LiFePO4 (Pnma) by DFT-PBE → heat of formation -1.93 eV/atom [experiment: formation enthalpy -1616 kJ/mol (high-temperature drop calorimetry)]
C15 Co2Nb by r²SCAN0 → heat of formation -0.05 eV/atom [experiment: formation enthalpy -13.7 kcal/mol, or -0.198 eV/atom (298 K)]
B20 AlPt by rVV10 → heat of formation -0.98 eV/atom [experiment: formation enthalpy -199.9 kJ/mol, or -1.036 eV/atom (quoted from the de Boer and Pretorius compilations)]
CoBr2 (P-3m1) by optB88-vdW → heat of formation -0.34 eV/atom [experiment: formation enthalpy -55.5 kcal/mol, or -0.802 eV/atom (298 K)]
Ta2NiS5 (Cmcm) by vdW-DF3-opt2 → heat of formation -0.99 eV/atom
haydeeite (Cu3MgO6H6Cl2) by rVV10 → heat of formation -1.16 eV/atom
niningerite (magnesium monosulfide) by HSE06+D3 → heat of formation -1.71 eV/atom [experiment: formation enthalpy -348 kJ/mol (niningerite, 298.15 K)]
manganese tungsten oxide (P2/c, #13) by r²SCAN+D4 → heat of formation -2.35 eV/atom [experiment: formation enthalpy -1305 kJ/mol (monoclinic, 298 K)]
Ba3V2O8 (R-3m) by DFT-PBE → heat of formation -2.90 eV/atom
wulfenite (lead molybdenum oxide) (I41/a, #88) by rVV10 → heat of formation -2.02 eV/atom [experiment: formation enthalpy -1051.9 kJ/mol, or -1.817 eV/atom (wulfenite, 298.15 K)]
L12 PtFe3 (Pm-3m, #221) by MACE-MPA-0 (a learned potential that was trained on PBE), at its own relaxed structure and not DFT's → heat of formation -0.07 eV/atom
defect chalcopyrite cadmium indium telluride by BLYP → heat of formation -0.46 eV/atom